Zn5HgS5Se [#156] (-1.6% uniaxial deformation along [0001]) was studied in DFT (PBEsol), where its median optical transition energy E_med equals 5.624 eV, its ΔE vs. the undeformed cell equals 2.070 meV/atom and its uniaxial stress σ (positive in tension) equals -1.822 GPa.
TaPt3Se8 [C2/m] (-0.8% uniaxial strain along [001]) was studied in HSE06+D3(BJ), where its average volume per atom equals 20.3 Å³/atom.
Within r²SCAN0, Sn2ZnMgAs4 [#42] (remark: doubtful: it includes the strain energy of another functional's geometry) is found to have an energy relative to the I-4 ordering of 8.534 meV/atom.
C9H5N [#2] (biaxially strained by +1.5% in the (001) plane, cell otherwise fixed) was studied in r²SCAN+rVV10, where its computed lowest direct bandgap equals 3.180 eV.
TiSTe [P2/m] was studied in HSE06 hybrid DFT, where its density of states within about 0.2 eV of the Fermi energy equals 0.146 states/eV per atom.
As measured, Ni3Fe (Pm-3m) has a volume of 11.14 Å³/atom (diffraction). Within SevenNet-l3i5 (machine-learned potential), Ni3Fe [#139] (remark: not the ground state) is found to have an average volume per atom of 11.0 Å³/atom.
Within DFT (PBEsol), CoUBa2O6 [#225] is found to have a B0 of 130 GPa.
Within PBEsol+DMFT, Mn3Ge [#194] is found to have a largest long-lived d-shell local moment in the paramagnetic state of 1.544 μB, a largest instantaneous d-shell moment m_inst of 2.429 μB and a mass enhancement m*/m of 3.628.
Within DFT (PBEsol), EuNiSnGe2 [I4mm] (on the lattice of CaNiSnGe2) is found to have an average nearest-neighbor distance of 2.550 angstrom and an average distance from the Eu site to its 17 nearest neighbors of 3.370 angstrom.
GaCo8 [#139] was studied in MACE-MPA-0 (machine-learned potential) (remark: without LO-TO splitting), where its maximum zone-center phonon frequency (no LO-TO splitting) equals 230 cm-1.
Within HSE06+D3(BJ), C24H15NF6O8S8 [#2] is found to have a computed lowest direct bandgap of 0.787 eV.
ZrBaS4 [#15] (with the lattice vectors of BaTiS4) was studied in DFT (PBEsol) (remark: doubtful), where its CBM effective mass equals 1.28 m_0.
Within HSE06 hybrid DFT, Gd2S2Te [I4/mmm] is found to have a magnetization M of 2.80 μB/atom.
Within HSE06 hybrid DFT, CSi5 [#155] (biaxially strained by +1% in the (0001) plane, cell otherwise fixed) is found to have an average nearest-neighbor distance of 2.039 angstrom, a minimum first-shell distance around C of 1.749 angstrom and a maximum first-shell bond length around carbon of 1.749 angstrom.
AgBC4N4 [#215] was studied in r²SCAN+D4, where its average volume per atom equals 18.7 Å³/atom.
Within r²SCAN+D3(BJ), VSeS [#166] (with the lattice vectors of TaSeS) is found to have an average nearest-neighbor distance of 2.451 angstrom and an average distance from the V site to its 6 nearest neighbors of 2.451 angstrom.
WCl6 [R-3] (at 4.5 GPa) was studied in rev-vdW-DF2, where its direction-averaged hole mass mh (harmonic mean) equals 0.624 m_0.
Within HLE17, Fe2BiNbO6 [R3] (remark: doubtful) is found to have a direction-averaged hole mass mh (harmonic mean) of 5.483 m_0.
InAlS2 [#160] was studied in DFT-LDA, where its average volume per atom equals 19.0 Å³/atom.
Zr6FeCd5 [Immm] (at 2 GPa) was studied in r²SCAN+SOC, where its density of states within about 0.4 eV of the Fermi energy equals 0.674 states/eV per atom.
Experiment gives Sn2Cu5S7 (C2) an optical gap of 1.45 eV (film, 298 K, slight Cu2-xS impurity, Tauc plot). Sn2Cu5S7 [C2] was studied in HSEsol, where its computed energy band gap equals 0.00 eV.
As measured, NpSb (Fm-3m) has a volume of 30.58 Å³/atom (diffraction). NpSb [#123] was studied in mBEEF, where its average volume per atom equals 24.3 Å³/atom.
Gd3NbO7 [C2221] (+1.5% shear strain between [010] and [100]) was studied in DFT (PBEsol), where its average nearest-neighbor distance equals 2.100 angstrom, its minimum first-shell distance around Nb equals 1.907 angstrom and its maximum first-shell bond length around niobium equals 2.051 angstrom.
Within PBEsol+D3, SnCdTlKS4 [#23] is found to have an average volume per atom of 24.0 Å³/atom.
Within MACE-MPA-0 (machine-learned potential), CrFe2Cu [I4/mmm] is found to have a B0 of 125 GPa.
Within OFR2, MoTi4GeSi2 [#44] is found to have a density of states within about 0.2 eV of the Fermi energy of 0.618 states/eV per atom.
AlGaPd2Mg4 [#187] was studied in r2SCAN meta-GGA, where its length of lattice vector a equals 4.380 angstrom, its c lattice constant equals 8.629 angstrom, its theoretical density equals 4.711 g/cc and its average nearest-neighbor distance equals 2.700 angstrom.
Within r2SCAN meta-GGA, Mn2Al2BaO8 [#147] is found to have a magnetization M of 0.46 μB/atom.
Zn2CdMg2Se5 [#119] was studied in WC, where its ΔHf equals -0.84 eV/atom.
Measurements on HfGeO4 (I41/a) find a volume of 10.34 Å³/atom (diffraction). Within SevenNet-0+D3(BJ) (machine-learned potential), HfGeO4 [#65] is found to have an average volume per atom of 11.0 Å³/atom.
Within r2SCAN meta-GGA, SnSc2CdO6 [#146] (-0.5% uniaxial deformation along [0001]) is found to have an average volume per atom of 12.4 Å³/atom.
TiVGe [P-62m] was studied in PET-OMat-S (machine-learned potential) (remark: without LO-TO splitting), where its maximum zone-center phonon frequency (no LO-TO splitting) equals 326 cm-1.